First-principles data

CaMgLa2(110) surface (No. 123), 8.5 Å film; HSE06 hybrid DFT; work function 2.85 eV
CrIr3(100) surface (No. 59), 8.5 Å film; r2SCAN meta-GGA; net moment 0.41 μB/atom
TaNb4TiC3 (No. 8), neutral C vacancy (V_C) (next to 4 Nb and 2 Ti), 36-atom cell; DFT (PBEsol); density of states within about 0.4 eV of the Fermi level 0.500 states/eV per atom
RhPt4Al5(110) surface (No. 83), 19.1 Å film; HSE06 hybrid DFT; computed band gap 0.00 eV
Sc4AgZnGa2 (No. 166); DFT (PBEsol); density of states within about 0.4 eV of the Fermi level 0.738 states/eV per atom
Co4PtNi4 (No. 139); r²SCAN+rVV10 (remark: doubtful: it includes the strain energy of another functional's geometry); energy of formation -0.05 eV/atom
RbScGeBr6 (P312), (11-20) surface, 7.0 Å film; r2SCAN meta-GGA; computed smallest direct gap 3.237 eV
BaFeO6I (No. 149), neutral I self-interstitial (I_i), 27-atom cell; r²SCAN+rVV10 (remark: not the ground state); computed widest gap near the Fermi level 0.700 eV; computed gap between filled and empty levels 0.391 eV
Sr2PdTeO6 (C2/m); DFT (PBEsol); static permittivity 12.7
Y5Zr3N8 (No. 166), substitutional Hf on the Zr site (Hf_Zr), 1 in 6; DFT (PBEsol); substitution energy -0.01 eV
Ca4BiTe2I (No. 139), substitutional Sn on the Bi site (Sn_Bi), 1 in 4; HSE06 hybrid DFT; net spin moment of the cell 1 μB; largest spin moment on one atom 0.383 μB
MnFe3Ni3 (No. 160); PET-OMat-S (machine-learned potential); shear modulus (Hill average) 71.14 GPa; Young's modulus (Hill average) 156.8 GPa; elastic constant C11 211.8 GPa; elastic constant C12 29.42 GPa; elastic constant C13 -27.48 GPa; elastic constant C33 221.2 GPa
ordered In0.5Ga0.25Al0.25P (No. 38), substitutional S on the P site (S_P) (next to 2 Ga and 2 In), 1 in 24; r2SCAN meta-GGA (remark: doubtful); substitution energy 0.40 eV
wurtzite CdTe, substitutional Mn on the Cd site (Mn_Cd), 1 in 18; N12; computed widest gap near the Fermi level 0.594 eV; computed gap between filled and empty levels 0.594 eV; vs measured: CdTe (P63mc): band gap 1.47 eV (film, UV-Vis absorption)
IrAsTe, thin (010)-oriented layer, about 12 Å thick, with Se for the outermost Te; r2SCAN meta-GGA; electron affinity 4.55 eV
Cu3Ag6Pd3Sn4 (No. 8); BLYP; density of states within about 0.4 eV of the Fermi level 0.330 states/eV per atom
RhCo4Pt3 (C2/m), (010) surface, 6.6 Å film; GAM (remark: doubtful: it includes the strain energy of another functional's geometry); surface energy 2.04 J/m2
Sr3Al2Sn4 (No. 12); DFT (PBEsol); volume 28.7 Å³/atom
Ca3Pd2As4(001) surface (No. 12), 16.1 Å film; HSE06 hybrid DFT; computed band gap 0.00 eV
BeZn3Te4 (No. 115); r2SCAN meta-GGA; computed widest gap near the Fermi level 2.205 eV; computed gap between filled and empty levels 2.205 eV
trirutile MgBi2O6; PBEsol+D3 (remark: doubtful: the k-points may have missed a band edge, or a crossing of bands); computed gap between filled and empty levels 0.069 eV
RuWO5 (Pmma), P substituting for O (next to 2 Ru), 1 in 20; r2SCAN meta-GGA; density of states within about 0.4 eV of the Fermi level 0.213 states/eV per atom
Ga2SeTe2(010) surface (No. 9), 7.0 Å film; DFT (PBEsol); surface energy 0.48 J/m2
RuRh4 (I4/m); SevenNet-0 (machine-learned potential); energy of formation 0.03 eV/atom
Sr2ZnO2I2 (No. 139), two-dimensional crystal, 1 layer; DFT-LDA (remark: doubtful: it includes the strain energy of another functional's geometry); energy of formation -2.27 eV/atom
ordered Sc0.25In0.5Al0.25N(11-20) surface (No. 160), 6.3 Å film; r2SCAN meta-GGA; ionization energy 4.63 eV
Sr2BiF2 (I4/mmm), (101) surface, 7.8 Å film; SOGGA (remark: doubtful); work function 2.14 eV
SnPo(110) surface (No. 216), 5.1 Å film; r2SCAN meta-GGA; electron affinity 3.71 eV
LaSeO3F(001) surface (No. 11), 6.7 Å film; HSE06 hybrid DFT; surface energy 0.40 J/m2
Ca4MnCu5Ni2As8 (I-42m); DFT (PBEsol); net moment 0.13 μB/atom
Zn4Al, thin (10-11)-oriented layer, about 10 Å thick ({733} on the underlying cubic axes); DFT (PBEsol) (remark: doubtful); density of states within about 0.2 eV of the Fermi level 0.302 states/eV per atom
Ti2CoAl (No. 8), substitutional Ta on the Ti site (Ta_Ti) (3-fold site), 1 in 18; DFT (PBEsol); substitution energy 0.29 eV